RbBa2Br5 (rubidium barium bromide) in No. 14
functional: HSEsol
magnetic moment: 0.00 μB/atom

MgF2·5H2O in No. 15
functional: r2SCAN+D3
calculated least direct gap: 6.46 eV

FeBe2H6 in P-31m, no spin
functional: DFT-r2SCAN
formation energy: 0.23 eV/atom

intermetallic Mg2Cu3Zn in No. 166
functional: DFT-PBE
magnetic moment: 0.00 μB/atom

VO2 in P21
functional: r2SCAN+U
formation energy: -2.42 eV/atom
measured: V2O4 (P21/c): formation enthalpy -342 kcal/mol (298 K)

intermetallic Eu2CuAlSn2 in No. 156
functional: r2SCAN+rVV10
magnetic moment: 2.34 μB/atom

CaIn2S4 (calcium indium sulfide) in No. 74
functional: DFT-r2SCAN
formation energy: -1.21 eV/atom

HfIrBe in P-62m
functional: DFT-r2SCAN
calculated band gap: 0.00 eV

FeOsCl8 in C2/c
functional: DFT-r2SCAN
density: 3.45 g/cm³
energy above competing phases: -4 meV/atom
cohesive energy: 3.13 eV/atom

(C2H6O)2(Br2) in C2
functional: r2SCAN+D4
density: 1.97 g/cm³
energy above competing phases: 144 meV/atom

CaVHO2 in P4/mmm, element: V
functional: PBEsol+U+V
mean U by linear response: 5.95 eV
mean V to the ligands by linear response: 1.45 eV
d share of the valence-band top by PBEsol+U+V: 24 %

MnO(OH) in Pmn21, double counting: following, kelvin: 600
functional: PBEsol+DMFT at 600 K
magnetic ions' share of the states at the poorer edge of the gap by DMFT, taken as 0 if there is no gap or a wide band sets it: 67 %

Ba3P14 (barium phosphide) in No. 164
functional: r2SCAN+rVV10
formation energy: -0.54 eV/atom

CaMnP2 in I-42d
functional: DFT-PBE
largest atomic moment: 2.72 μB
magnetisation: 0.42 T
size of the spin polarisation at Fermi level: 84 %
lead of parallel spins over the best other order: 54 meV per magnetic atom

Sc2GeF8 in No. 9
functional: r2SCAN+rVV10
formation energy: -3.69 eV/atom

ordered TiNb2Hg0.5Zn0.5 in No. 47
functional: DFT-r2SCAN
volume: 17.4 Å³/atom

ordered LiMg0.75Cd0.25As in No. 215
functional: DFT-HSE06
calculated band gap: 1.97 eV

TbMoO4Cl in No. 12
functional: DFT-r2SCAN
formation energy: -2.75 eV/atom

Ba3GeCl2 in Fddd, no spin
functional: HSEsol
formation energy: -1.67 eV/atom

YTaC2 in R-3m
functional: DFT-PBE
volume: 13.2 Å³/atom

intermetallic Cs2MgPb in No. 63
functional: DFT-r2SCAN
calculated band gap: 0.36 eV

quadruple perovskite LaMn3Cr4O12
functional: DFT-PBE
formation energy: -2.06 eV/atom

Rh5Ga2Si in Pbam
functional: DFT-r2SCAN
calculated band gap: 0.00 eV

C2NS5Cl in No. 1
functional: r2SCAN+D4
volume: 19.6 Å³/atom

Pb2Ni5O12 (lead nickel oxide) in No. 10
functional: r2SCAN+rVV10
density: 5.98 g/cm³
energy above competing phases: 127 meV/atom
cohesive energy: 4.36 eV/atom

RbIrO2 (rubidium iridium oxide) in No. 166
functional: DFT-HSE06
calculated band gap: 3.29 eV

MnFeGaO4 (manganese iron gallium oxide) in No. 74
functional: DFT-r2SCAN
largest atomic moment: 3.86 μB
magnetisation: 0.00 T
lead of parallel spins over the best other order: -317 meV per magnetic atom
measured: MnFeGaO4 (spinel, Fd-3m): saturation moment per atom 0.119 μB (quenched)

Tl3VO4 (thallium vanadium oxide) in No. 121
functional: r2SCAN+rVV10
density: 7.39 g/cm³
energy above competing phases: 103 meV/atom
cohesive energy: 4.51 eV/atom

Lu2O3 (lutetium oxide) in No. 206
functional: DFT-r2SCAN
volume: 13.9 Å³/atom
measured: volume 14.04 Å³/atom (diffraction)

Li4(SO4)S in No. 46
functional: DFT-HSE06
calculated least direct gap: 5.43 eV

In2TeSe2 in No. 169
functional: r2SCAN+rVV10
density: 5.40 g/cm³
energy above competing phases: 27 meV/atom
cohesive energy: 3.20 eV/atom

RbCuHfS3 (rubidium copper hafnium sulfide) in No. 63
functional: DFT-PBE
density: 5.11 g/cm³
energy above competing phases: -107 meV/atom
cohesive energy: 4.59 eV/atom